Ag₂HgSnS₂Se₂ (C2, monoclinic), Au on the Ag site, doped with 25% gold by HSE06 => lattice constant a 13.54 Å, unit-cell edge length b 5.765 Å, c-axis lattice parameter 6.007 Å, average nearest-neighbor distance at the 4-coordinate dopant site 2.770 Å, change in cell volume per atom -0.371 %
Ca3Ag3Ga (P-1), Hg substituting for Ga, 1 in 4 by PBEsol => lattice constant a 4.350 Å, unit-cell edge length b 5.924 Å, c-axis lattice parameter 14.48 Å, average nearest-neighbor distance at the 4-coordinate dopant site 2.817 Å, change in cell volume per atom 0.941 %
BaH2O7Cl2 (C2/c) by HSE06 => lattice constant a 12.71 Å, unit-cell edge length b 8.004 Å, c-axis lattice parameter 8.943 Å, lattice parameter β (conventional cell) 131.8 degrees [experimental value: b = 7.832 Å (single crystal, cell given with a single-crystal neutron refinement, on the paper's own axes)]
Tl₂ReCl₆ (Fm-3m, cubic), Zn on the Tl site, 1 out of 8 by r2SCAN (remark: not the ground state; doubtful) => lattice constant a 9.854 Å